Simulation summary

formula	symmetry	functional	cell volume per atom [Å³/atom]	experimental value
silver indium ditelluride chalcopyrite	-	PET-OMat-S (machine-learned potential)	35.1	volume = 33.02 Å³/atom (diffraction)
YInN2	P4/nmm	DFT-PBE	14.0	-
Ge2N2O	Cmc2_1	DFT-PBEsol	13.9	volume = 13.68 Å³/atom (diffraction)
AlIn5P3As3	Cm	DFT-r2SCAN	26.1	-
TiIrSi2	P2_1/m	DFT-PBEsol	14.0	-
thallium bismuth ditelluride (TlBiTe2)	R-3m	DFT-PBEsol	33.7	-
Si5CGe4	Imm2	DFT-PBEsol	18.5	-
silver aluminium telluride (AgAlTe2)	Fdd2	DFT-PBE	31.4	AgAlTe2 (I-42d): volume = 29.31 Å³/atom (diffraction)
TiSnS4	P2/m	PBE+D3(BJ)	20.4	-
Pd4Ni2Ge3	Amm2	MACE-MPA-0 (machine-learned potential)	14.3	-
lead(II) selenide (PbSe)	Cmcm	rev-vdW-DF2	28.7	PbSe (Fm-3m): volume = 28.67 Å³/atom (298 K, diffraction)
InAlP2	Pmn2_1	DFT-PBEsol	22.7	-
SrScSi4	I-4m2	DFT-PBEsol	19.7	-
GaAlAs2	Pmn21	DFT (LDA)	22.6	-
ZrNCl	R-3m	PET-OMAD-S+D3(BJ) (machine-learned potential)	16.3	volume = 17.29 Å³/atom (diffraction)
Pt2Rh	P-3m1	PET-OMat-S (machine-learned potential)	15.1	-